DFT results

AlGa₃As₄ (space group Amm2), uniaxial [001] strain of -3% by PBE+D3(BJ) -> calculated E_gap 0.3 eV [experiment: Ga0.75Al0.25As (alloy, F-43m): band gap 1.81 eV (film, 300 K, direct, reflectivity)]
PbSnO₂ (space group P4/nmm) by HSE06@PBE -> calculated E_gap 1.2 eV
chalcopyrite AlCuSe₂ by DFT-HSE06 -> calculated E_gap 2.1 eV [experiment: band gap 2.67 eV (295 K)]
cubic MnRb₂F₆, (111)-plane biaxial strain: -1.6% by HSEsol -> calculated E_gap 5.6 eV
GeSiO₄ (space group Cmmm), in the SnSiO₄ lattice by GW (G0W0@PBEsol) -> calculated E_gap 3.1 eV
NbAlCr₂Se₆ (space group R3), +1.5% equibiaxial strain in (0001), other strain components zero by DFT-PBEsol -> calculated E_gap 0.0 eV
Cd5ZnS3Se3 (space group P3m1) by DFT-HSE06 -> calculated E_gap 1.7 eV
Ga₄P₂AsSb (space group Amm2), +3% strain along the [100] axis, no transverse cell relaxation by optB88-vdW -> calculated E_gap 0.0 eV
hexagonal Laves phase TaFe₂ by DFT-PBE -> calculated E_gap 0.0 eV [experiment: band gap 0 eV (metallic, no gap)]
Cd2ZnSeTe2 (space group Imm2), +2% biaxial strain in the (100) plane by DFT-r2SCAN -> calculated E_gap 0.8 eV
GaIn₃Se₄, atomically thin sheet, uniaxial strain of +4.8% in the sheet plane, transverse to the shortest primitive vector by HSE06@PBE -> calculated E_gap 1.7 eV
InAlSb2 (space group P-4m2), +2.4% uniaxial strain along [001] by DFT-PBE (remark: doubtful: the gap is so narrow that the bands may be crossed or inverted) -> calculated E_gap 0.1 eV
ZnS (space group P63mc), +1.6% biaxial strain in the (11-20) plane, other dimensions held by GLLB-SC -> calculated E_gap 3.5 eV [experiment: unstrained ZnS (β (cubic)): band gap 3.6 eV (direct)]
Sc₂Ge₂Te₅ (space group P3̄m1), uniaxial [11̄00] strain of +3% by PBEsol0 -> calculated E_gap 1.5 eV
Al₂GaYN₄ (space group P4̄2m) by DFT-HSE06 -> calculated E_gap 3.0 eV
wurtzite HgS, in the CdS lattice by PBE0 -> calculated E_gap 1.1 eV [experiment: unstrained HgS (trigonal): band gap 2.0 eV (approximate value)]
AlGaAs₂ (space group P3m1) by WC -> calculated E_gap 0.7 eV
Au₃La₂Sb (space group Pmm2), (001)-plane biaxial strain: +1% by DFT-PBE -> calculated E_gap 0.0 eV
ReWS₄, atomically thin sheet, ΔL/L_0 = +2% along the in-plane direction orthogonal to a shortest lattice vector, other dimensions clamped by DFT-r2SCAN -> calculated E_gap 0.0 eV
NbTaCN (space group P6̄) by PW91 -> calculated E_gap 0.0 eV
MoVTi₂N₄ (space group Cm) by DFT-PBE -> calculated E_gap 0.0 eV
ZrNb2MoN4 (space group P2/m), -0.8% uniaxial strain along [010] by DFT-PBEsol -> calculated E_gap 0.0 eV
wurtzite BN, uniaxial [0001] strain of +1.5% by GW (G0W0@PBE) -> calculated E_gap 6.6 eV [experiment: unstrained BN (phase not stated): band gap 6.4 eV (300 K, indirect)]
MoAg (space group P4/nmm) by DFT (LDA) -> calculated E_gap 0.0 eV